Simulation summary

1T-tantalum disulfide, P_S defect, 1 out of 18
functional: PET-OMat-S (machine-learned potential)
remark: doubtful: it includes the strain energy of another functional's geometry
substitutional energy: 1.3 eV

Sn4Te3S3Se2, ultrathin sheet
functional: DFT-LDA
electronic density of states near the Fermi level (within about 0.4 eV): 0.213 states/eV per atom

Ti2CN (space group P4/mmm), (110) surface, 4.2 Å film
functional: PW91
calculated Eg: 0.0 eV

cubic barium chloride(1 1 1) slab, 17.1 Å slab
functional: GGA-PBEsol
E_vac − E_CBM: 1.7 eV

Ni4SiGeO8 (space group F-43m, No. 216)
functional: GGA-PBEsol
remark: doubtful
harmonic average of the effective mass of holes over crystal directions: 9.288 mₑ
largest atomic spin magnetic moment: 1.548 Bohr magnetons
energy of mixing ΔE_mix (reference states: Ni2GeO4 and Ni2SiO4, both in space group Fd-3m): -76.88 meV per atom

VSn4S5Se5 (space group Cm)
functional: r2SCAN meta-GGA
largest atomic spin magnetic moment: 1.245 Bohr magnetons

CoNi3Si8 (space group Pmmm, No. 47), Zn_Ni defect (site 2 of 2), 1 out of 6
functional: LDA (VWN)
electronic density of states near the Fermi level (within about 0.4 eV): 0.292 states/eV per atom

Hf5ZrN6 (space group C2/m, No. 12)
functional: revPBE
electronic density of states near the Fermi level (within about 0.4 eV): 0.284 states/eV per atom

CsKSnCl6 (space group F-43m, No. 216)
functional: GGA-PBE
volume per atom: 32 Å³ per atom

rock-salt SrSe (space group Fm-3m), (110) surface, 8.8 Å film
functional: LAK
calculated minimum direct band gap: 2.388 eV
measured: bulk SrSe (NaCl type, Fm-3m): smallest direct gap = 4.47 eV (single crystal, 2 K, direct gap at X point)

BiSbNb2Cl16 (space group C2, No. 5)
functional: MACE-MPA-0+D3(BJ) (machine-learned potential)
G_Hill: 4.26 GPa
polycrystalline Young's modulus (Hill): 11.11 GPa
highest Γ-point phonon frequency of the simulation cell: 393.2 cm⁻¹
energy of mixing ΔE_mix (reference states: BiNbCl8 and SbNbCl8, both in space group P2): -0.145 meV per atom
VRH Poisson's ratio: 0.305

Ge2SSe (space group P21/m, No. 11), ultrathin sheet, 1 ML
functional: rev-vdW-DF2
ionization potential: 4.8 eV
measured: Ge2SSe (alloy, Pnma): ionisation energy = 5.6 eV (XPS)

Ti2InN3(10-10) slab (space group P-3m1, No. 164), 5.3 Å slab
functional: GGA-PBEsol
calculated Eg: 0.9 eV

Ge5C (space group P3m1, No. 156), Va_C^{0} defect, supercell size: 24 atoms, chemical potential limit: Ge-rich
functional: r2SCAN meta-GGA
formation energy E_f: 1.0 eV

ScInO3 (space group R32, No. 155)
functional: GGA-PBE
CBM effective mass: 0.35 mₑ

MnP-type palladium monogermanide (space group Pnma, No. 62)
functional: r2SCAN meta-GGA
volume per atom: 16 Å³ per atom
measured: volume = 15.75 Å³/atom (diffraction)